Computed values

* In₂BPSb₂ in P3m1: PBEsol+D3(BJ) density of states within about 0.2 eV of the Fermi level 0.158 states/eV per atom
* Sr₃ZrTi₂O₉ in P4/mmm: PBEsol0 calculated band gap 3.96 eV
* ZrWGa₆ in C2/m, +2% biaxial strain in the (010) plane: DFT-PBE density of states within about 0.2 eV of the Fermi level 0.333 states/eV per atom, energy relative to the unstrained cell 7.933 meV/atom, mean in-plane stress, positive in tension 3.786 GPa
* wurtzite CdTe in P63mc, -1% biaxial strain in the (0001) plane: DFT-PBE volume 35.8 Å³/atom [measured: unstrained CdTe (F-43m): volume = 34.01 Å³/atom (diffraction)]
* MnBi2Se2Te2, sheet: WC ionization potential 5.00 eV
* CaCuTiO₄ in I4mm: PBE+U (remark: doubtful) density of states within about 0.2 eV of the Fermi level 0.091 states/eV per atom
* Rb2NiF6 in Fm-3m: DFT-PBEsol electron effective mass 3.78 m_e
* CrZn₂Te₃ in Imm2, at 6 GPa: WC density of states within about 0.2 eV of the Fermi level 0.355 states/eV per atom, spin polarisation near the Fermi level 100 %, largest spin moment on one atom 3.295 μB
* W₂Rh₃Co₃ in Amm2: AM05 magnetic moment 0.10 μB/atom
* Y₂AlN₃ in P6₃mc: DFT-PBEsol volume 15.3 Å³/atom
* TaW3S4Se4 in P3m1: PBE+D3(BJ) lattice constant a 3.253 Å, lattice constant c 24.80 Å, density 8.597 g/cm³, mean distance to the nearest neighbour 2.475 Å, shortest distance from Ta to its first shell of neighbours 2.455 Å, longest distance from Ta to its first shell of neighbours 2.456 Å
* ordered GaP₀.₂₅As₀.₇₅ in Amm2: B3PW91 calculated band gap 1.91 eV [measured: GaP0.25As0.75 (alloy, F-43m): band gap = 1.72 eV (film, photoluminescence)]
* SrMgNi₄O₈ in I4̄m2, spins ferromagnetic: PBEsol+U electron effective mass 1.42 m_e
* SbGa₃N₂AsP in Cm: DFT-PBE volume 18.2 Å³/atom
* InAlO₃ in P6₃/mmc, +0.5% uniaxial strain along [0001]: DFT-PBEsol (remark: without LO-TO splitting) highest zone-center phonon 751 cm-1
* vanadium pentasulfide in Pbam, at 10 GPa: DFT-PBEsol lattice constant a 7.116 Å, lattice constant b 8.408 Å, lattice constant c 3.793 Å, density 3.837 g/cm³, mean distance to the nearest neighbour 2.187 Å, mean distance from the S site to its first shell of neighbours 2.197 Å [measured: V2S5 (phase not stated) at ambient pressure: density = 3 g/cm³ (288 to 298 K)]
* monoclinic BaBiO3 in C2/m, +2.4% biaxial strain in the (010) plane, other dimensions held: DFT-PBEsol density of states within about 0.2 eV of the Fermi level 0.037 states/eV per atom, energy relative to the unstrained cell 14.43 meV/atom, mean in-plane stress, positive in tension 5.885 GPa
* L10 MnGa, at 9 GPa: DFT (r2SCAN) magnetic moment 1.36 μB/atom
* Ge5STe4 in I4/mmm: DFT (LDA) (remark: doubtful: it includes the strain energy of another functional's geometry) formation energy -0.07 eV/atom
* BaAl₂ZrO₆ in P2₁/m, at 6 GPa: HSE06@PBE calculated smallest direct gap 4.418 eV
* Al₃PAs₂ in P3m1: RPBE (remark: without LO-TO splitting) highest zone-center phonon 413 cm-1
* LiAgS in F4̄3m: MACE-MPA-0 (machine-learned potential) volume 18.4 Å³/atom
* Cr₂As in P4/nmm, -1% biaxial strain in the (001) plane: DFT-PBE calculated band gap 0.00 eV
* HfZrTi₂N₄ in Pmmm: DFT-PBE volume 10.9 Å³/atom
* AlBN₂ in P3m1, at 2 GPa: rev-vdW-DF2 lattice constant a 2.778 Å, lattice constant c 13.95 Å, density 3.516 g/cm³, mean distance to the nearest neighbour 1.666 Å, shortest distance from Al to its first shell of neighbours 1.801 Å, longest distance from Al to its first shell of neighbours 1.880 Å
* Na₂H₂SbCl in Pm: PBE+SOC calculated band gap 0.60 eV
* Ti₄CN₃ in C2/m: DFT (LDA) volume 9.3 Å³/atom
* ordered Hf₀.₂₅Zr₀.₇₅Se₂ in Pmm2: DFT-PBEsol formation energy -1.08 eV/atom
* Hf₂Zr₂NbO₁₀ in R3̄m: AM05 (remark: doubtful) density of states within about 0.4 eV of the Fermi level 0.266 states/eV per atom
* Al3P2As in P3m1, +1% uniaxial strain along [0001], other dimensions held: DFT-PBE static dielectric constant 10.9
* Ga₂NP in P4̄m2: MACE-MPA-0 (machine-learned potential) bulk modulus 80 GPa
* Ti₃NbN₄ in P4/mmm, -1.2% uniaxial strain along [110]: DFT-PBE (remark: doubtful) energy relative to the unstrained cell 2.642 meV/atom